DFT results

| crystal | space group | system | experiment | method | remark | result |
|---|---|---|---|---|---|---|
| cubic BaF2 | - | started as C2/m | smallest direct gap 11.0 eV (fluorite, single crystal, Γ15-Γ1 interband transition, above exciton peak, reflection spectra) | HSE06 hybrid DFT | - | calculated smallest direct gap 8.859 eV |
| CaMg2Sb2 | P-3m1 | +0.5% uniaxial strain along [11-20] | - | r²SCAN+rVV10 | - | calculated smallest direct gap 1.942 eV |
| β-GaS | P6_3/mmc | +2.25% uniaxial strain along [0001] | unstrained GaS (P63/mmc): smallest direct gap 2.79 eV (powder, diffuse reflectance) | r²SCAN+D4 | - | calculated smallest direct gap 2.370 eV |
| Bi2O2Se | I4/mmm | - | - | PBE0 | - | calculated smallest direct gap 2.845 eV |
| Ca3Ta2O8 | R-3m | - | - | HSE06 hybrid DFT | - | calculated smallest direct gap 5.699 eV |
| Li2TeI6 | P-31m | - | - | HSE06+D3 | - | calculated smallest direct gap 2.543 eV |
| Ca4TeSeF4 | Cmmm | +3% biaxial strain in the (001) plane, other dimensions held | - | r2SCAN meta-GGA | - | calculated smallest direct gap 2.758 eV |
| In3P2As | Imm2 | - | - | TM | - | calculated smallest direct gap 0.472 eV |
| rock-salt GaN | Fm-3m | +1% uniaxial strain along [001] | unstrained GaN (P63mc): band gap 3.3 eV (298 K) | DFT (PBEsol) | - | calculated smallest direct gap 2.666 eV |
| kesterite Cu2ZnSnS4 | - | +3.6% biaxial strain in the (001) plane | - | HSE06 hybrid DFT | - | calculated smallest direct gap 1.315 eV; energy relative to the unstrained cell 12.36 meV/atom; mean in-plane stress, positive in tension 2.639 GPa |
| GeSb2Te4 | R3m | -2% biaxial strain in the (0001) plane | - | r²SCAN+rVV10 | doubtful: the gap is so narrow that the bands may be crossed or inverted | calculated smallest direct gap 0.273 eV |
| TaRuSb | F-43m | +2.4% uniaxial strain along [001] | - | GLLB-SC | - | calculated smallest direct gap 2.293 eV |
| Cu2SiS3 | Cmc2_1 | +0.75% biaxial strain in the (010) plane | unstrained Cu2SiS3 (Cc): band gap 2.56 eV (powder) | HSE06 hybrid DFT | - | calculated smallest direct gap 2.619 eV |
| B3 BeS | - | +2% uniaxial strain along [110] | - | HSE12s | - | calculated smallest direct gap 6.714 eV |
| KLiSe | P4/nmm | at 4.5 GPa | - | PBE0@PBE | - | calculated smallest direct gap 4.984 eV |
| GeSbSe3 | R-3 | +1% uniaxial strain along [1-100] | - | sX-LDA | - | calculated smallest direct gap 0.348 eV |
| Ge2MgSe2Te | Immm | - | - | DFT (PBEsol) | doubtful: the gap is so narrow that the bands may be crossed or inverted | calculated smallest direct gap 0.767 eV |
| Sc2GeSb2Te7 | P-3m1 | +1% biaxial strain in the (0001) plane | - | r2SCAN meta-GGA | - | calculated smallest direct gap 0.577 eV |
| TlNbOBr4 | C2 | at 1 GPa | - | HSE06 hybrid DFT | - | calculated smallest direct gap 1.998 eV |
| ordered AlP0.625Sb0.375 | Pm | on the lattice of Ga8P5Sb3 | - | DFT (PBEsol) | - | calculated smallest direct gap 0.334 eV |
| B-V2O5 | C2/c | - | V2O5 (Pmmn): smallest direct gap 2.3 eV (powder, diffuse reflectance) | r2SCAN meta-GGA | - | calculated smallest direct gap 1.800 eV |
| zinc-blende MgSe | F-43m | - | band gap 4.0 eV (zincblende) | WC | - | calculated smallest direct gap 2.499 eV |
| TeO3 | R-3c | -4.5% biaxial strain in the (11-20) plane, other dimensions held | - | HSE06 hybrid DFT | - | calculated smallest direct gap 3.665 eV |
| K2MgGeO4 | I-4 | - | - | HSE06 hybrid DFT | - | calculated smallest direct gap 5.437 eV |
| RbLiHgTe | F-43m | - | - | AM05 | - | calculated smallest direct gap 1.289 eV |
| Ba2AuAs | R3m | - | - | HSE06 hybrid DFT | - | calculated smallest direct gap 1.223 eV |
| IrN2 | P21/c | +0.75% uniaxial strain along [100] | - | HSE06 hybrid DFT | - | calculated smallest direct gap 1.833 eV; energy relative to the unstrained cell 1.246 meV/atom; uniaxial stress, positive in tension 5.920 GPa |
| AlSiS3 | P-31m | - | - | DD-RSH-CAM | - | calculated smallest direct gap 3.839 eV |
| ordered Mg0.5Hg0.5S | C2/m | on the lattice of MgHgSe2 | - | r²SCAN-L | - | calculated smallest direct gap 1.770 eV |
| CaHgO2 | R-3m | +4.5% uniaxial strain along [11-20], other dimensions held | - | DFT-LDA | - | calculated smallest direct gap 2.807 eV |
| SrMgTe2 | R-3m | on the lattice of CaMgTe2 | - | HSE06 hybrid DFT | - | calculated smallest direct gap 3.143 eV |
| BaSrH3Cl | C2/m | - | - | HSE06 hybrid DFT | - | calculated smallest direct gap 3.014 eV |